AM05 gives HfV2SiC4 (P3m1) a calculated electronic band gap of 0.0 eV. r2SCAN+SOC predicts that Sc3Sb2Se (Immm) has a V/N of 24 Å³/atom. r2SCAN+rVV10 predicts that Ta$_{2}$MoWS$_{8}$ (Pmm2, orthorhombic) (remark: doubtful: it includes the strain energy of another functional's geometry) has a ΔH$_{f}$ of -1.1 eV per atom. HSE06 hybrid DFT predicts that CdSnS$_{2}$ (Amm2, orthorhombic) has a calculated electronic band gap of 0.0 eV. HSE06 hybrid DFT gives MoIr$_{3}$ (P6$_{3}$/mmc, hexagonal) ([1$\bar{1}$00] axis strained uniaxially by -1.5%) a V/N of 14 Å³/atom. As measured, unstrained MoIr3 (P63/mmc) has a volume of 14.29 Å³/atom (diffraction). SCAN gives MgZrSe$_{2}$ (P6$_{3}$/mmc, hexagonal) a ΔH$_{f}$ of -1.4 eV per atom. AM05 gives PbMgYTaO$_{6}$ (F$\bar{4}$3m, cubic) (remark: doubtful: it includes the strain energy of another functional's geometry) a ΔH$_{f}$ of -2.6 eV per atom. HSE06 hybrid DFT gives cubic antiperovskite Ca$_{3}$GeO an E$_{onset}$ (α = 10 μm⁻¹) of 1.552 eV, a reflectance at 589 nm of 34.26 %, an index of refraction n for 589 nm light of 3.461, an imaginary refractive index (589 nm) of 1.075, an index of refraction n for 193 nm light of 0.880 and an imaginary refractive index (193 nm) of 1.436.